DFT results

Within DFT (LDA), ordered Mg₀.₃₇₅Cd₀.₆₂₅Te [Pm, No. 6] is found to have a volume of 33.3 Å³/atom. Within MACE-MPA-0+D3(BJ) (machine-learned potential), cubic PbZrO3 [Pm-3m] is found to have an energy of formation of -2.59 eV/atom. Within PET-OMat-S (machine-learned potential), the yttrium aluminum nitride YAl₂N₃ [P2₁/m, No. 11] is found to have an energy of formation of -1.25 eV/atom. Within WC, the lead zirconium hafnium oxide Pb₂ZrHfO₆ [P4/mmm, No. 123] is found to have a calculated band gap of 2.23 eV. the zirconium tantalum niobium nitride ZrTaNb₂N₄ [P-6m2, No. 187] (+3% uniaxial strain along [0001]) was studied in DFT-PBEsol, where its density of states within about 0.2 eV of the Fermi level equals 0.218 states/eV per atom, its energy relative to the unstrained cell equals 16.77 meV/atom and its uniaxial stress, positive in tension equals 16.75 GPa. GaB2P3 [Cmc21] (+2.4% biaxial strain in the (100) plane) was studied in PBE+D3(BJ), where its volume equals 14.9 Å³/atom. A 2D sheet of Hf3 Se5 Te1 (+0.8% uniaxial strain along a shortest lattice vector) was studied in HSE06@PBE, where its ionization energy equals 5.72 eV. When LuH2 (Fm-3m) is measured, the volume is 10.62 Å³/atom (diffraction). fluorite-type LuH2 [Fm-3m] was studied in DFT-r2SCAN, where its volume equals 10.4 Å³/atom. Within bond-order (force field), wurtzite CdSe [P63mc] (+2.4% biaxial strain in the (0001) plane) (remark: without LO-TO splitting) is found to have a top optical phonon of 219 cm-1. Within vdW-DF-C09, Ni3Ag4 [I4/mmm] (on the lattice of Ni3Cu4) is found to have a density of states within about 0.2 eV of the Fermi level of 0.744 states/eV per atom, a spin polarisation near the Fermi level of -40.99 % and a largest spin moment on one atom of 0.322 μB. the gallium germanide Ga₃Ge₂ [R-3m, No. 166] was studied in rev-vdW-DF2, where its density of states within about 0.2 eV of the Fermi level equals 0.448 states/eV per atom. the copper indium aluminum oxide Cu₂InAlO₄ [P-3m1, No. 164] was studied in DFT-PBE, where its shear modulus (Hill average) equals 46.39 GPa, its Young's modulus (Hill average) equals 125.1 GPa, its elastic constant C11 equals 183.9 GPa, its elastic constant C12 equals 80.94 GPa and its elastic constant C13 equals 96.64 GPa.